DFT results

When ZrNbCN (#99) (ε_[001] = -3%, uniaxial) is calculated with MACE-MPA-0 (machine-learned potential), the V/N is 11.7 Å^3/atom.
We ran r2SCAN meta-GGA on cubic SrTiO3 (Pm-3m) (+1% uniaxial strain along [001]) (remark: doubtful) and found that its hole conductivity effective mass (directional harmonic mean) is 1.164 m0.
We ran MS2 on Fe5Co3Pt2 (#123) and found that its net magnetic moment μ is 2.06 μB per atom.
When hexagonal LaCl3 (#176) is calculated with DFT (PBE), the density is 3.732 g/cm³, the mean nearest-neighbour (NN) spacing is 2.957 Å, the a is 7.592 Å, the unit-cell parameter c is 4.372 Å and the mean Cl-site bond distance (CN = 11) is 3.314 Å. Experiment gives LaCl3 (P63/m) a density of 3.86 g/cm³ (single crystal) and a = 7.48, c = 4.36 Å (hexagonal).
When rock-salt GaN (Fm-3m) is calculated with DFT (PBE), the V/N is 9.8 Å^3/atom. In the lab, GaN (P63mc) shows a volume of 11.52 Å³/atom (diffraction).
When MnFe2Pd4Ni5 (Pmm2) (+2.4% biaxial strain in the (100) plane) is calculated with r2SCAN meta-GGA, the computed energy band gap is 0.00 eV.
We ran DFT-LDA on TiSe2 (P63/mmc) (at 2 GPa) and found that its V/N is 19.6 Å^3/atom. When TiSe2 (P-3m1) at ambient pressure is measured, the volume is 21.80 Å³/atom (diffraction).
When In (#194) is calculated with DFT (PBE), the a is 3.375 Å, the unit-cell parameter c is 11.01 Å, the density is 7.026 g/cm³ and the mean nearest-neighbour (NN) spacing is 3.372 Å. Measurements on In (A6, I4/mmm) find a density of 7.31 g/cm³ (298 K).
We ran DFT (PBE) on Ca2TiVO6 (#123) (remark: doubtful) and found that its net magnetic moment μ is 0.06 μB per atom.
When InGa5Se4S2 (Cm) (+1.2% biaxial strain in the (100) plane) is calculated with PBE+D3(BJ), the V/N is 24.6 Å^3/atom.
We ran DFT (PBE) on Ti2VMoS8 (#156) and found that its density of electronic states g(E) within roughly 0.4 eV on either side of the Fermi level is 0.282 states/eV per atom, its spin polarization near E_F is -8.60 % and its largest local magnetic moment (spin contribution) is 1.043 μB.
We ran MACE-MPA-0 (machine-learned potential) on BaNi2PAs (#99) and found that its bulk modulus B_0 is 82 GPa.